Computed values

At the AM05 level, SnZrO₃ (Amm2) shows a mean atomic volume of 14 Å3/atom. When Ag3AsS4 (Pmn21) is measured, the volume is 22.33 Å³/atom (diffraction). At the PET-OMat-S (machine-learned potential) level, silver tetrathioarsenate (Pmn2₁) shows a mean atomic volume of 23 Å3/atom. When unstrained SrGaSiH (P3m1) is measured, the volume is 19.00 Å³/atom (diffraction). At the MS2 level, SrGaSiH (P3m1) (+1.2% biaxial strain parallel to (101̄0)) shows a mean atomic volume of 19 Å3/atom. According to GGA-PBEsol, Ba3Al2Se6 (I4/mmm) has a mean atomic volume of 28 Å3/atom. According to r2SCAN+rVV10, HgPbSe₂ (P4̄m2) has a mean atomic volume of 34 Å3/atom. According to PET-OMat-S (machine-learned potential), Dy2BiO2 (I4/mmm) (at 10 GPa) has a mean atomic volume of 18 Å3/atom. At the GGA-PBEsol level, Sc₂InSe₄Cl (C2/m) shows a mean atomic volume of 21 Å3/atom. According to HSE, H₄Hg₂N₂BrCl (Pmm2) (+1.2% biaxial strain parallel to (001)) has a mean atomic volume of 17 Å3/atom. According to GGA-PBEsol, Ni₃AgPb₂Bi (Cm) has a mean atomic volume of 18 Å3/atom. At the PET-OMat-S (machine-learned potential) level, Mg3Zn3Se5Te (P3m1) shows a mean atomic volume of 26 Å3/atom. According to BEEF-vdW, Y2Ni2In (Immm) has a mean atomic volume of 20 Å3/atom. According to rVV10, Ti₂PtSe₆ (C2/m) has a mean atomic volume of 23 Å3/atom. At the GGA-PBEsol level, FeNiHf₂O₆ (R3) shows a mean atomic volume of 11 Å3/atom. At the r2SCAN+rVV10 level, Hf₂NbSe₃Te₃ (P3m1) (+1% biaxial strain parallel to (0001)) shows a mean atomic volume of 27 Å3/atom. At the r²SCAN level, Co₂Ga₃ (P3̄m1) (uniaxial strain ∥ [0001]: +1%) shows a mean atomic volume of 13 Å3/atom. According to GGA-PBEsol, ZrTi₂Zn₃ (P4/mmm) has a mean atomic volume of 16 Å3/atom.